First-principles data

crystal	symmetry	system	theory	remark	highest optical phonon frequency at Γ [cm⁻¹]	expt.
TeSe2	C2/m	+2% uniaxial strain parallel to [001]	optB86b-vdW	doubtful: it relaxed to a cell whose proportions differ from the given one's by over 8%; without LO-TO splitting	164	-
ZrTi2NbN4 (zirconium titanium niobium nitride)	P4/mmm	-	GGA-PBEsol	without LO-TO splitting	636	-
rhombohedral antimony tritelluride	-	+2.4% shear, axes [1-100] and [11-20]	vdW-DF2	without LO-TO splitting	147	unstrained Sb2Te3 (rhombohedral, R-3m): highest zone-centre phonon 165 cm⁻¹ (Raman spectroscopy)
CuAlGe (copper aluminum germanide)	F-43m	-	PET-OMAD-S (machine-learned potential)	without LO-TO splitting	268	-
SrYScTe4 (strontium yttrium scandium telluride)	P2/m	(001) in-plane biaxial strain of +2.4%	r²SCAN	without LO-TO splitting	212	-
CsGeO6I	P312	-	SevenNet-0 (machine-learned potential)	without LO-TO splitting	637	-
Ba4Ge3O10	I4/mmm	+0.75% uniaxial strain parallel to [110]	rigid-ion Morse (force field)	without LO-TO splitting	715	-
LiNbO3-type MgTiO3	R3c	-	GGA-PBEsol	without LO-TO splitting	780	MgTiO3 (R-3): highest zone-centre phonon 714 cm⁻¹ (powder, 293 K, Raman spectroscopy)